DFT results

Sr2Cu6As5 (I4/mmm)
functional: r2SCAN
atomic volume: 17.8 Å³/atom

MgSnF6 (R-3)
functional: r2SCAN
atomic volume: 13.4 Å³/atom

Ra2Ag2O5 (Pna2_1)
functional: r2SCAN+U+rVV10
atomic volume: 18.7 Å³/atom

CaNi3Zn2 (P6/mmm)
functional: r2SCAN
atomic volume: 14.5 Å³/atom

La2Co2Ag (Cmmm)
functional: r2SCAN
atomic volume: 22.7 Å³/atom

Pb2CrF7 (P21/c)
functional: r2SCAN+U
atomic volume: 14.3 Å³/atom
experiment: volume 14.65 Å³/atom (293 K, diffraction)

filled skutterudite LaFe4As12 (Im-3)
functional: r2SCAN
atomic volume: 16.9 Å³/atom

Cu2HgGeSe3S (Cm)
functional: r2SCAN+rVV10
atomic volume: 22.0 Å³/atom

Li2Ni3RhO8 (C2/m)
functional: r2SCAN+U
atomic volume: 9.8 Å³/atom

K2C2O4 (dipotassium oxalate) (Pbam)
functional: r2SCAN
atomic volume: 14.2 Å³/atom
experiment: volume 14.35 Å³/atom (diffraction)

face-centered cubic barium metal
functional: r2SCAN
atomic volume: 67.1 Å³/atom
experiment: Ba (Im-3m): volume 62.50 Å³/atom (5 K, diffraction)

Na6TeO6 (sodium orthotellurate) (P2_1/c)
functional: r2SCAN
atomic volume: 12.0 Å³/atom

KBiO2 (C2/c)
functional: r2SCAN
atomic volume: 19.1 Å³/atom
experiment: volume 18.92 Å³/atom (diffraction)

double perovskite strontium copper tellurate
functional: r2SCAN+U
atomic volume: 12.6 Å³/atom
experiment: volume 12.49 Å³/atom (diffraction)

AlGeTe (R-3m)
functional: vdW-DF-cx
atomic volume: 27.9 Å³/atom

LuMnPb2 (Pbam)
functional: r2SCAN
atomic volume: 24.0 Å³/atom

Ba2Sc2O5 (Pbam)
functional: r2SCAN
atomic volume: 15.6 Å³/atom

MgCdO2 (Pna2_1)
functional: r2SCAN
atomic volume: 13.8 Å³/atom

LiMo2(PO4)3 (C2)
functional: r2SCAN+U
atomic volume: 13.0 Å³/atom

ε-tantalum mononitride (P-62m)
functional: r2SCAN
atomic volume: 11.4 Å³/atom
experiment: volume 11.34 Å³/atom (diffraction)

VGe2 (vanadium digermanide) (P6_222)
functional: r2SCAN
atomic volume: 14.5 Å³/atom

C3N4 (P63/m)
functional: r2SCAN
atomic volume: 6.1 Å³/atom

Pd15Cu4Cd (P4/mmm)
functional: r2SCAN
atomic volume: 14.5 Å³/atom

Cu2HgSe2S (Cmc2_1)
functional: r2SCAN
atomic volume: 21.8 Å³/atom

CaSnF6 (Fm-3m)
functional: r2SCAN+rVV10
atomic volume: 18.5 Å³/atom

TlDyS2 (R-3m)
functional: r2SCAN+rVV10
atomic volume: 25.7 Å³/atom

Rb2SnAs2Se6 (P-3)
functional: r2SCAN+rVV10
atomic volume: 30.3 Å³/atom

Cs2VF5 (P4/mmm)
functional: r2SCANh
atomic volume: 21.7 Å³/atom

AgInI4 (P2/c)
functional: r2SCAN+rVV10
atomic volume: 35.5 Å³/atom

Na3Nd5Se8 (R-3m)
functional: r2SCAN
atomic volume: 26.8 Å³/atom

Y4SiS3 (I4/mmm)
functional: r2SCAN
atomic volume: 22.2 Å³/atom

ThFeAl (C2/m)
functional: r2SCAN
atomic volume: 19.8 Å³/atom